First-principles data

[r2SCAN] rhombohedral Mg₂Zn₃STe₄ in R3m (remark: without LO-TO splitting): top zone-centre optical mode = 316 1/cm
[r2SCAN] monoclinic Ga₄PSb₃ in Cm, under biaxial strain of -2.4% in the (001) plane: theoretical energy band gap = 0.00 eV
[PBEsol] KTlCu2BrCl3 in P1: hole effective mass (harmonic mean over directions) = 1.746 mₑ, arithmetic mean of the Voigt and Reuss shear moduli = 4.69 GPa, Hill Young's modulus EH = 12.52 GPa, highest phonon frequency at q = 0 for the cell used in the calculation = 386.0 1/cm, ΔE_mix vs. I222 KTlCu₂Cl₄ and I222 KTlCu₂Br₄ = 2.291 meV per atom, VRH Poisson's ratio = 0.334
[PET-OMAD-S (machine-learned potential)] tetragonal AgAlGeS₄ in I4̄: compression modulus = 39 GPa
[HSE06] stannite CuZn₂InS₄ in I4̄2m, uniaxial [110] strain of +2.4%, laterally clamped: theoretical energy band gap = 1.94 eV
[MS0] triclinic Cd₂SiGePAs₃ in P1 (remark: doubtful: it includes the strain energy of another functional's geometry): E_form = -0.12 eV atom⁻¹
[r2SCAN] trigonal Al₃P₂As in P3m1, under biaxial strain of +1.5% in the (0001) plane: elastic strain energy = 5.610 meV per atom, mean in-plane stress σ∥ (positive = tensile) = 2.768 GPa
[PET-OMat-S (machine-learned potential)] orthorhombic Sn₃Si₂C₃ in Fmm2: E_form = 0.60 eV atom⁻¹
[mBEEF] tetragonal Ga₂AlN₃ in I4̄m2, under biaxial strain of -2.25% in the (110) plane: atomic volume = 10.7 A^3/atom
[B3LYP] tetragonal GeO₂, [001]–[110] shear strain: +2.25%: theoretical energy band gap = 3.65 eV [experiment: unstrained GeO2 (rutile, P42/mnm): band gap 4.68 eV]
[optB86b-vdW] AlB2-type WB₂: electronic DOS in a window of about ±0.4 eV centered on the Fermi energy = 0.445 states/eV per atom
[PBEsol] rhombohedral AgRhSe₂ in R3m: c44 = 20.54 GPa, VRH Poisson's ratio = 0.374, longitudinal sound speed in the polycrystalline material = 4.103 km s⁻¹, polycrystalline shear wave velocity = 1.839 km s⁻¹, Debye temperature from elastic constants = 226.8 K
[SCAN] triclinic Ti₂S₄Br₃Cl in P1: electron band mass = 2.79 mₑ
[HSE06] tetragonal GaAl₂N₃ in I4̄m2, pressurized to 1.5 GPa: theoretical energy band gap = 4.49 eV [experiment: GaAl2N3 (alloy, P63mc): band gap 4.87 eV (film, optical transmittance and reflectance)]
[PBEsol] roquesite (CuInS₂) (remark: without LO-TO splitting): top zone-centre optical mode = 319 1/cm [experiment: highest zone-centre phonon 328 cm⁻¹ (infrared spectroscopy)]
[r2SCAN+D3(BJ)] monoclinic Na₂AcYTe₂S₂ in P2/m (remark: doubtful): electron band mass = 0.51 mₑ
[rVV10] monoclinic Ga₂In₂Te₅Se in Cm (remark: without LO-TO splitting): top zone-centre optical mode = 227 1/cm
[r2SCAN] YInS2 in R-3m: electron band mass = 1.06 mₑ
[HSE06] tetragonal Cs₂RbTlCl₄ in I4/mmm, uniaxial [001] strain of +2%: atomic volume = 40.4 A^3/atom
[rVV10] trigonal VReS₃Se in P3m1, keeping the WReS₃Se lattice (remark: doubtful: the cells may be in different spin or electronic states, so their differences needn't come from the stated change): electronic DOS in a window of about ±0.2 eV centered on the Fermi energy = 0.823 states/eV per atom
[PET-MAD-S 1.6 (machine-learned potential)] rhombohedral CsSbTe₂ in R3m: atomic volume = 40.0 A^3/atom
[rVV10] monoclinic ZrIr₂SSe₅ in Cm: electronic DOS in a window of about ±0.2 eV centered on the Fermi energy = 0.520 states/eV per atom
[PET-OMAD-S (machine-learned potential)] AgHg2GaSe4 in I-42m: arithmetic mean of the Voigt and Reuss shear moduli = 16.22 GPa, Hill Young's modulus EH = 44.19 GPa, c11 = 66.93 GPa, c12 = 48.29 GPa, c13 = 46.86 GPa, c33 = 63.44 GPa
[r2SCAN] tetragonal BeMg₄Se₅ in I4̄, keeping the BeCd₄Se₅ lattice: theoretical smallest direct gap = 3.117 eV